At the HSE06 level, Al$_{2}$Si$_{2}$TeSe (space group P2/m) shows a theoretical band gap of 1.74 eV.
According to r2SCAN+D3(BJ), a two-dimensional crystal of PdNb$_{2}$S$_{6}$ (palladium niobium sulfide) (space group C2/m) (2L) has a theoretical band gap of 0.00 eV.
According to HSE06, the (10-10) surface of Ni3Sn (space group P63/mmc) (9.1 Å film) has a theoretical band gap of 0.00 eV. In experiments on bulk Ni3Sn (P63/mmc), the band gap is 0 eV (a metal, no gap).
At the HSE03 level, a (100) thin film of IrB (iridium boride) (thickness ≈ 8 Å) shows a theoretical band gap of 0.00 eV.
According to HSE06, LaPd4Ge2 (space group P42/mnm) has a theoretical band gap of 0.00 eV.
According to MS-PBEl, Ru3ZnSi2 (space group P4/mmm) has a theoretical band gap of 0.00 eV.
According to HISS, EuPtGe (europium platinum germanide) (space group P2$_{1}$3) has a theoretical band gap of 0.00 eV. In experiments on EuPtGe (P213), the band gap is 0 eV (metallic, no gap).
According to rev-vdW-DF2, a (010)-oriented surface of LaIrIn$_{2}$ intermetallic (space group Cmcm) (15.3 Å thin film) has a theoretical band gap of 0.00 eV.
According to HSE06, a (100)-oriented surface of MoCo$_{2}$Pt intermetallic (space group I-4m2) (5.5 Å thin film) has a theoretical band gap of 0.00 eV.
According to HSE06, a (010)-oriented surface of Pt$_{7}$Cu$_{4}$ intermetallic (space group P-1) (4.6 Å thin film) has a theoretical band gap of 0.00 eV.
At the rev-vdW-DF2 level, a (100)-oriented surface of NbMoO$_{4}$ (niobium molybdenum oxide) (space group I-4m2) (7.9 Å thin film) shows a theoretical band gap of 0.00 eV.
At the HSE06 level, the (100) surface of AuCu2Zn (space group I4/mmm) (5.6 Å film) shows a theoretical band gap of 0.00 eV.
According to SCAN, michenerite (PdBiTe) has a theoretical band gap of 0.00 eV. Measurements on it find a band gap of 0 eV (cobaltite type, a metal, no gap).
According to vdW-DF3-opt2, Na$_{2}$CuN (sodium copper nitride) (space group P4/mmm) has a theoretical band gap of 0.00 eV.
At the HISS+SOC level, a (110) thin film of Hf$_{2}$ZnIn intermetallic (≈8 Å thick, In → Mg substitution at the outermost In sites) shows a theoretical band gap of 0.00 eV.
At the r2SCAN+D3(BJ) level, the (100) surface of MgZnSe2 (space group Pmn21) (4.1 Å film) shows a theoretical band gap of 3.32 eV.
According to PBEsol, ScCoP (space group Pnma) has a theoretical band gap of 0.00 eV.
At the HISS level, anti-PbCl2-type Rb$_{2}$Te shows a theoretical band gap of 2.77 eV. In the lab, Rb2Te (phase not stated) shows a band gap of 3.3 eV.
According to evGW0@r2SCAN, In$_{3}$Ga$_{3}$P$_{2}$Sb$_{2}$As$_{2}$ (space group C2) has a theoretical band gap of 0.72 eV.
According to v2-sregTM, the (101) surface of PdSe (space group P42/mmc) (12.7 Å film) has a theoretical band gap of 0.00 eV. When bulk PdSe (P42/m) is measured, the band gap is 0.2 eV (thermal gap).
At the r2SCAN level, CaCu$_{4}$P$_{2}$ (calcium copper phosphide) (space group P2/m) shows a theoretical band gap of 0.00 eV.
At the LDA level, a (010)-oriented surface of WAlO$_{4}$ (tungsten aluminum oxide) (space group Cmmm) (10.0 Å thin film) shows a theoretical band gap of 0.00 eV.
According to HSE06, TaNiB (tantalum nickel boride) (space group Cmcm) has a theoretical band gap of 0.00 eV.
At the r2SCAN level, Y$_{2}$FeC$_{2}$ (yttrium iron carbide) (space group C2/m) shows a theoretical band gap of 0.00 eV.